Computed values

Within PET-OMat-S (machine-learned potential), V₂Ti₄ZrHfSi₈ (space group Cmmm) is found to have a ΔEf of -0.43 eV atom⁻¹.
hexagonal Laves phase VBe₂ was studied in PBEsol, where its calculated Eg equals 0.00 eV.
orthorhombic GeS (space group Pnma) was studied in rev-vdW-DF2, where its mean atomic volume equals 20.9 Å^3/atom. In experiments on GeS (Pnma), the volume is 20.54 Å³/atom (diffraction).
Within PET-OMAD-S (machine-learned potential), Zn₅S₂Se₂Te (space group Imm2) is found to have a ΔEf of -0.65 eV atom⁻¹.
CdCl₂ (space group R-3m) was studied in PBE+D4, where its mean atomic volume equals 25.1 Å^3/atom. Experiment gives it a volume of 24.94 Å³/atom (diffraction).
A neutral As-on-Ga antisite (site 3 of 3) in Ga5AlAs6 (space group R3) (48-atom cell) was studied in PBE (remark: doubtful), where its total magnetic moment per cell equals 0.165 μB and its largest on-site spin moment equals 0.012 μB.
Within r2SCAN, Sn_Cd (site 2 of 2) in Zn₃Cd₂MgO₆ (space group Cm) (1 of 6 replaced) is found to have a calculated maximum gap around the Fermi energy of 0.614 eV and a calculated gap between the highest occupied and lowest unoccupied levels of 0.614 eV.
Mg_Si (site 1 of 7) in ordered Ge₀.₁₂₅Si₀.₈₇₅ (space group R3m) (1 of 28 replaced) was studied in PBEsol, where its energy of substitution equals 1.57 eV.
BiIn (space group P4/nmm) was studied in MACE-MPA-0 (machine-learned potential), where its ΔEf equals -0.01 eV atom⁻¹.
Within PBEsol, neutral Fᵢ in Li₄NF (space group I4₁/a) (24-site supercell) is found to have a maximum host-atom displacement of 0.701 angstrom.
The (110) face of fluorite-type LuH₂ (7.0 Å thick film) was studied in PBEsol, where its DOS within ~0.2 eV of EF equals 0.240 states/eV per atom.
The (110) surface of chalcopyrite CuAlS2 (space group I-42d) (3.8 Å film) was studied in PBE, where its average nearest-neighbor distance equals 2.226 angstrom, its vertical distance between the film's topmost and bottommost nuclei equals 2.703 angstrom and its shortest interatomic distance equals 2.219 angstrom.
Within PBE+D3(BJ), Sb₂S₃ (space group C2/m) is found to have a lattice constant a of 14.01 angstrom, a cell parameter along the b axis of 3.796 angstrom and a length of lattice vector c of 9.002 angstrom.
Neutral Oᵢ in MoZrSe₄ (space group P-6m2) (vs. pure elements, 24 atoms/cell) was studied in LDA (remark: doubtful: it includes the strain energy of another functional's geometry), where its energy of formation equals -2.96 eV.
Within PBE+D3(BJ), a 2D sheet of ordered Cd₀.₅Zn₀.₅Cl₂ (space group C2/m) (1L) is found to have an ionization potential of 7.84 eV.
Within PBE, the (110) face of cubic CdSe (space group F-43m) (11.0 Å thick film) is found to have an ionization potential of 5.67 eV. When CdSe (wurtzite, P63mc) is measured, the ionisation energy is 6.62 eV ((110) face, photothreshold).